Computed values

TaRuFeTl [F4̄3m, cubic] by HISS (remark: doubtful) → calculated band gap 1.35 eV
NbMoWReSe₈ [Pmm2, orthorhombic], under biaxial strain of +1.5% in the (010) plane, other dimensions fixed by r2SCAN → calculated band gap 0.00 eV
CmO₂ [Fm3̄m, cubic], under biaxial strain of -1.5% in the (111) plane, other dimensions fixed by PBEsol (remark: doubtful) → calculated band gap 0.00 eV
Ba₂CaUO₆ [Fm3̄m, cubic] by r2SCAN → calculated band gap 2.46 eV
In₄Ga₂Se₅S [P3m1, trigonal] by B1WC → calculated band gap 1.25 eV
LaNaSeSO₈ [P3m1, trigonal], in the LaAgSeSO₈ lattice by LDA → calculated band gap 3.70 eV
In₄GaB₂As₇ [Imm2, orthorhombic] by HSEsol → calculated band gap 0.42 eV
Zr₂Mn₃Al [R3̄m, rhombohedral], under an applied pressure of 5 GPa by optB88-vdW → calculated band gap 0.00 eV
ordered ZrS₀.₅Se₁.₅ [Pm, monoclinic] by rev-vdW-DF2 → calculated band gap 0.25 eV
Al₂SeSCl₂ [Pm, monoclinic], +2.4% uniaxial deformation along [010] by GW (G0W0 from HSE06) → calculated band gap 5.85 eV
Y₂C₃N₆ [C2/m, monoclinic] by RS-DDH → calculated band gap 4.17 eV
Cd4AtI7 [Cm] by HSE12 → calculated band gap 3.12 eV
IrCuO4 [Cmmm] by HSE12s → calculated band gap 0.00 eV
WGe₂ [I4/mmm, tetragonal], under biaxial strain of +3.6% in the (001) plane, other dimensions fixed by PBEsol → calculated band gap 0.00 eV
Pb2TeSe [P4mm] by vdW-DF-cx → calculated band gap 0.00 eV; vs experimental value: PbSe0.5Te0.5 (alloy, Fm-3m): band gap 0.3 eV (300 K, optical gap)
Al4B3P3As4 [R3m], +1.5% uniaxial strain along [0001], other dimensions held by PBEsol → calculated band gap 0.24 eV
InGa4P4Sb [Cm] by r2SCAN → calculated band gap 1.02 eV
La3CoO [Pm-3m] by HSE06 → calculated band gap 0.00 eV
ordered MoS₀.₅Se₁.₅ [P3m1, trigonal] by LDA → calculated band gap 0.62 eV
Ag₄SnTe₄ [I4̄2m, tetragonal] by HSE06 → calculated band gap 0.00 eV
Ba₄NiAgO₈ [Cmmm, orthorhombic] by HSE06 → calculated band gap 0.00 eV
C₂H₆Mg [P2₁/c, monoclinic] by optB88-vdW → calculated band gap 3.67 eV
LaFeGa₅ [P4/mmm, tetragonal], in the UFeGa₅ lattice by HSE03 → calculated band gap 0.00 eV
K₄Na₂SbBi [P6̄m2, hexagonal], uniaxial strain ∥ [11̄00]: -3.6%, transverse dimensions constant by evGW0@r²SCAN → calculated band gap 0.90 eV